According to GGA-PBE, L12 Cu3Pd (Pm-3m) (on the lattice of AuCu3) (remark: doubtful) has an average band velocity magnitude at E_F of 6.300 10⁵ m/s.

According to GGA-PBE, rhombohedral perovskite NbKO3 has a volume of 13.4 Å3/atom. When NbKO3 (P4mm) is measured, the volume is 12.98 Å³/atom (diffraction).

According to revPBE+D3(BJ), ZnSiN2 (R3m) (-3% biaxial strain in the (0001) plane) has an energy difference ΔE with respect to the unstrained lattice of 24.74 meV atom⁻¹ and a mean in-plane stress (negative in compression) of -13.36 GPa.

At the GGA-PBEsol level, argutite (GeO2) (+1.5% biaxial strain in the (001) plane, other dimensions held) shows an energy difference ΔE with respect to the unstrained lattice of 5.529 meV atom⁻¹ and a mean in-plane stress (negative in compression) of 6.136 GPa.

According to r²SCAN+rVV10+SOC, AlWN2 (P3m1) has an E_form of -0.77 eV/atom.

At the PBEsol on HSE06 bands + SOC level, MgO shows an isotropic average of the electron mobility at T = 300 K of 296.2 cm²/Vs, a 300 K electron mobility averaged within the strain plane of 296.2 cm²/Vs and an out-of-plane component of the electron mobility μ_n under in-plane strain (300 K) of 296.2 cm²/Vs. In experiments on it, the electron mobility is 10 cm²/(V s).

At the GGA-PBEsol level, Mg4AgPd3Sb4 (P-43m) shows an E_form of -0.54 eV/atom.

According to GGA-PBEsol, NbP (I41md) (at 6 GPa) has a cell length a of 3.296 Å, a lattice parameter c of 11.12 Å, a D_calc of 6.811 g/cc, a mean NN distance of 2.494 Å, a minimum distance from P to its nearest neighbors of 2.494 Å and a first-shell P bond distance (max.) of 2.501 Å. Experimentally, NbP (NbAs type, I41md) at ambient pressure has a = 3.33, c = 11.38 Å. Experimentally, NbP (tetragonal, I41md) at ambient pressure has a density of 6.5 g/cm³ (298 K).

According to GGA-PBEsol, ZnMgO2 (P4/mmm) has a volume of 9.5 Å3/atom.

At the GGA-PBEsol level, In2ScNa3S6 (C2/m) shows a bulk elastic modulus of 52 GPa.

At the GGA-PBEsol level, cubic TiC (+1.2% biaxial strain in the (001) plane) shows a D(E) averaged from about 0.2 eV below to about 0.2 eV above E_F of 0.152 states/eV per atom, an average band velocity magnitude at E_F of 5.585 10⁵ m/s, a direction-averaged Drude plasma frequency of 3.526 eV, a basal-plane Drude plasma energy ħω_p of 3.554 eV, a Drude plasma energy ħω_p along the c axis of 3.469 eV and a mean ρ_0 × λ over crystal directions of 24.34 10⁻¹⁶ Ω m².

According to GLLB-SC, ZnK4As2 (R-3m) (+2% biaxial strain in the (0001) plane) has a computed minimum direct band gap of 2.727 eV.

According to GGA-PBEsol, fluorite-type Al2Cu has a D_calc of 4.171 g/cc, a mean NN distance of 2.477 Å, a cell length a of 5.720 Å and an average distance from the Cu site to its 8 nearest neighbors of 2.477 Å. Experiment gives Al2Cu (θ, I4/mcm) a density of 4.36 g/cm³.

According to PBEsol on HSE06 bands + SOC, InScN2 (R-3m) (remark: doubtful) has an isotropic average of the electron mobility at T = 300 K of 110.2 cm²/Vs, an electron mobility in the ab plane at 300 K of 106.9 cm²/Vs, a c-axis electron mobility at 300 K of 116.9 cm²/Vs, a directionally averaged hole mobility at 300 K of 148.6 cm²/Vs, a 300 K ab-plane hole mobility μ_h of 183.5 cm²/Vs and a μ_h along c at 300 K of 79.00 cm²/Vs.

According to PET-MAD-S 1.6 (machine-learned potential), Ru3Mo (P-6m2) has a volume of 14.0 Å3/atom.

According to GGA-PBEsol, RhAg3Sc4 (Im-3m) has a bulk elastic modulus of 106 GPa.